Simulation summary

Task: estimate the MS2 result for SnSi3Ge4 in Amm2 (-3% biaxial strain in the (001) plane).
Answer: volume 22.1 Å³ per atom

Task: estimate the SevenNet-0 (machine-learned potential) result for InAgPCl in P-6m2, #187.
Answer: volume 26.5 Å³ per atom

Q: What does GGA-PBE give for HfPbO2S in P4/mmm, #123 (at 3 GPa)?
A: The volume is 17.2 Å³ per atom.

Q: What does GGA-PBEsol give for Na2CuF4 in P21/c (-0.75% biaxial strain in the (100) plane)?
A: The volume is 12.1 Å³ per atom.
As measured, unstrained Na2CuF4 (P21/c) has a volume of 12.26 Å³/atom (diffraction).

Task: estimate the PET-MAD-S 1.6 (machine-learned potential) result for CuAl in R-3m.
Answer: volume 13.4 Å³ per atom
In the lab, CuAl (C2/m) shows a volume of 14.03 Å³/atom (diffraction).

Task: estimate the r²SCAN result for GeS (germanium monosulfide) in R3m, #160 (remark: doubtful: it relaxed to a cell whose proportions differ from the given one's by over 8%).
Answer: volume 21.3 Å³ per atom
When GeS (Pnma) is measured, the volume is 20.48 Å³/atom (diffraction).

Q: What does CHGNet 0.3.0 (machine-learned potential) give for PtCeSi2 in Cmcm, #63 (-1% biaxial strain in the (100) plane)?
A: The volume is 18.7 Å³ per atom.
In the lab, unstrained PtCeSi2 (Cmcm) shows a volume of 18.99 Å³/atom (diffraction).

Task: estimate the optB88-vdW result for CoIrRuW in Pmmm, #47 (-1.5% uniaxial strain along [100]).
Answer: volume 13.6 Å³ per atom